Simulation summary

| Compound | Space group | System | Theory | Result | expt. |
|---|---|---|---|---|---|
| Mg2Sn2Se3Te | Cm, no. 8 | - | DFT (PBEsol) | theoretical band gap 0.28 eV | - |
| ordered Cd0.5Zn0.5Te | P-4m2, no. 115 | - | DFT (r2SCAN) | formation energy -0.55 eV per atom | - |
| Nb4N5 | I4/m, no. 87 | under biaxial strain of -0.8% in the (001) plane | DFT-LDA | density of states within about 0.2 eV of the Fermi level 0.207 states/eV per atom | - |
| Hf3ZrV4Ge4 | I4mm | - | vdW-DF2 | density of states within about 0.4 eV of the Fermi level 0.532 states/eV per atom; energy of mixing from HfVGe and ZrVGe in the P4/nmm structure 0.499 meV/atom | - |
| TiCu4ZnAl2 | P4/mmm | - | SG4 | density of states within about 0.2 eV of the Fermi level 0.401 states/eV per atom | - |
| IrBiS | Pca21, no. 29 | - | DFT (r2SCAN) | density 12.12 g/cm³; mean distance to the nearest neighbour 2.488 Å; lattice constant a 6.198 Å; lattice constant b 6.178 Å; lattice constant c 6.202 Å; mean distance from the Bi site to its 4 nearest neighbours 2.683 Å | IrBiS (pyrite type, P213): density 12.41 g/cm³ (298 K, ordered, X-ray density) |
| Ba3InO | Pm-3m, no. 221 | - | SevenNet-l3i5 (machine-learned potential) | shear modulus (Hill average) 13.49 GPa; Young's modulus (Hill average) 34.78 GPa; elastic constant C11 45.26 GPa; elastic constant C12 18.56 GPa; elastic constant C44 13.58 GPa; Poisson's ratio (Hill average) 0.289 | - |
| Li2AuIn | F-43m, no. 216 | - | r2SCAN+rVV10 | volume 16.8 Å³ per atom | volume 16.90 Å³/atom (diffraction) |
| Cd3Pt6CoNi2 | C2/m, no. 12 | - | MACE-MPA-0 (machine-learned potential) | lowest optical phonon at the zone centre (negative if imaginary) 36.23 cm⁻¹ | - |
| CaTl2O2 | R-3m, no. 166 | - | PET-OMAD-S+D3(BJ) (machine-learned potential) | lowest optical phonon at the zone centre (negative if imaginary) 38.71 cm⁻¹; mean lattice thermal conductivity at 300 K 3.650 W/(m K); lattice thermal conductivity across the c axis at 300 K 4.831 W/(m K); lattice thermal conductivity along the c axis at 300 K 1.290 W/(m K); mean lattice thermal conductivity at 300 K with a single isotope of each element 3.674 W/(m K) | - |
| InB3Sb4 | R3m | at 10 GPa | DFT (PBEsol) | density of states within about 0.2 eV of the Fermi level 0.271 states/eV per atom | - |
| β-gallium sesquiselenide | Cc, no. 9 | under biaxial strain of +3% in the (010) plane | DD-RSH-CAM | theoretical band gap 2.27 eV | unstrained Ga2Se3 (β, Cc): band gap 2.04 eV (77 K, indirect, electroabsorption) |